LDA gives a sheet of VTe2 (two layers, parallel, Te over a hollow) a net spin moment of 0.22 μ_B/atom. r2SCAN+rVV10 gives an ultrathin sheet of FeBr2 (double layer, interlayer rotation 180°, Br–Br eclipsed across the interface) a net spin moment of 1.33 μ_B/atom. LDA gives MnFe3Pt2Co2 (Amm2, no. 38) a net spin moment of 1.84 μ_B/atom. LDA gives Mn3Fe3SnGe (P-6m2, no. 187) (1/1 SL) a net spin moment of 1.29 μ_B/atom. PBE gives Ti4Ta2AlCrC4 (P-3m1, no. 164) (2/2 SL) a net spin moment of 0.20 μ_B/atom. PBEsol gives Fe6NiPt (P4/mmm, no. 123) (2/2 SL) a net spin moment of 2.12 μ_B/atom. PBEsol gives Fe2CoNiB4 (Pm, no. 6) (2/2 SL) a net spin moment of 0.17 μ_B/atom. LDA (VWN) predicts that a sheet of VSSe (two layers, parallel, Se over Se) has a net spin moment of 0.00 μ_B/atom. PBEsol gives NiVPt (P4/nmm, no. 129) (1/1 SL) a net spin moment of 0.24 μ_B/atom. revPBE gives Ta2MoCo (Fm-3m, no. 225) a net spin moment of 0.24 μ_B/atom. WC gives FeNi2 (P-6m2, no. 187) a net spin moment of 1.26 μ_B/atom. In experiments on FeNi2 (alloy, Fm-3m), the saturation moment per atom is 1.444 μB (2 K, SQUID). PBEsol predicts that Gd2LaYO6 (P3m1) (2 + 2 superlattice) has a net spin moment of 1.40 μ_B/atom. LDA predicts that Ni3Ga (Pm-3m) has a net spin moment of 0.17 μ_B/atom. As measured, Ni3Ga (Pm-3m) has a saturation moment per atom of 0.029 μB (doped with 0.1 at.% Fe; printed per Fe atom, magnetization). r2SCAN+rVV10 gives CsVBr3 (P63/mmc, no. 194) (remark: not the ground state) a net spin moment of 0.60 μ_B/atom. PBEsol gives Co2PdPtNi2 (P3m1) (2 + 2 superlattice) a net spin moment of 0.90 μ_B/atom. PBEsol predicts that MnFeCoNi (Pmmm, no. 47) (2/2 SL) has a net spin moment of 1.93 μ_B/atom. In experiments on MnFeCoNi (fcc, Fm-3m), the saturation moment per atom is 0.19 μB (as-cast, not at 0 K).